- Al₅Sb₄As (space group R3̄m, no. 166): DFT-LDA volume 21.8 Å³/atom
- MgCd2Zn2O5 (space group F222): SG4 volume 13.5 Å³/atom
- PbSnSeTe (space group P4/nmm, no. 129), -1.5% biaxial strain in the (001) plane: rev-vdW-DF2 volume 29.9 Å³/atom
- Hg₅MgTe₆ (space group P3m1, no. 156), +0.5% uniaxial strain along [11-20]: PBEsol+D3(BJ) volume 32.6 Å³/atom
- AuLi₂Sb (space group F4̄3m, no. 216): LAK volume 18.5 Å³/atom [experimental value: volume 16.71 Å³/atom (diffraction)]
- Bi₈Te₃ (space group R3̄m, no. 166): r2SCAN meta-GGA volume 36.2 Å³/atom
- AlPd₃ (space group Pm3̄m, no. 221): LAK volume 15.5 Å³/atom
- gamma′-Co₃Ti, +1.6% uniaxial strain along [111]: EAM (force field) volume 12.7 Å³/atom [experimental value: unstrained Co3Ti (Pm-3m): volume 11.38 Å³/atom (diffraction)]
- ZnNaF₃ (space group R3c, no. 161): r2SCAN meta-GGA volume 11.9 Å³/atom [experimental value: ZnNaF3 (Pnma): volume 11.72 Å³/atom (293 K, diffraction)]
- Fe-langasite Ba₃Fe₃Si₂TaO₁₄, spins parallel: DFT (PBEsol) volume 14.3 Å³/atom
- VZnCd2In3 (space group C2/m): MACE-MPA-0 (machine-learned potential) volume 22.5 Å³/atom
- Au₃Ta (space group I4/mmm, no. 139): HSE06 hybrid DFT volume 17.2 Å³/atom
- La₅BaS₈ (space group I4̄, no. 82): TM volume 24.2 Å³/atom
- Al₂Cd₂SiGeO₈F₂ (space group C2, no. 5), -1.6% uniaxial strain along [010]: PET-OMAD-S (machine-learned potential) volume 10.9 Å³/atom
- TiHf₂S₄Se₂ (space group Cm, no. 8), +0.5% biaxial strain in the (001) plane: r2SCAN+D3(BJ) volume 22.3 Å³/atom
- GaCe (space group Cmcm, no. 63): r2SCAN meta-GGA (remark: doubtful: the cell isn't fully relaxed) volume 26.2 Å³/atom